Calculated properties

Ta2NbRu3 [P4/mmm] by vdW-DF-cx -> computed VBM–CBM gap 0.00 eV
Al2AsSb [P-4m2, #115], at 3 GPa by GW (G0W0 from PBEsol) -> computed VBM–CBM gap 1.25 eV
T2-MgAl2C2 [P-3m1, #164] by PBE+D3(BJ) -> computed VBM–CBM gap 1.71 eV
Hf2Pd intermetallic [I4/mmm, #139], +1% (001) biaxial strain, out-of-plane dimension fixed by PBE+SOC -> computed VBM–CBM gap 0.00 eV
zinc-blende GaAs [F-43m, #216] by DFT-LDA -> computed VBM–CBM gap 0.47 eV [expt.: band gap 1.42 eV (300 K, bulk)]
Ti2AlC MAX phase, under biaxial strain of +1% in the (0001) plane by GGA-PBEsol -> computed VBM–CBM gap 0.00 eV [expt.: unstrained Ti2AlC (MAX phase, P63/mmc): band gap 0 eV (a metal, no gap)]
CuAu-ordered GaAlN2, under biaxial strain of -1% in the (001) plane by GW (G0W0 from PBE) -> computed VBM–CBM gap 4.38 eV
wurtzite ZnS, B4-type starting model by GGA-PBE -> computed VBM–CBM gap 2.08 eV [expt.: band gap 3.87 eV]
C [Fd-3m], at 20 GPa by GW (G0W0 from PBE) -> computed VBM–CBM gap 5.64 eV [expt.: C (diamond, Fd-3m) at ambient pressure: band gap 5.5 eV (298 K)]
SnSiO4 [I-4, #82] by GGA-PBE -> computed VBM–CBM gap 3.37 eV
MgBe2P2 [P-3m1] by HSEsol -> computed VBM–CBM gap 1.23 eV
SiC [Cmmm, #65], +6.75% [010]/[100] shear strain by TPSS -> computed VBM–CBM gap 0.00 eV [expt.: unstrained SiC (6-layer polytype, P63mc): band gap 3.02 eV (an indirect gap, less the exciton's binding energy, at 4.2 K, by photoluminescence)]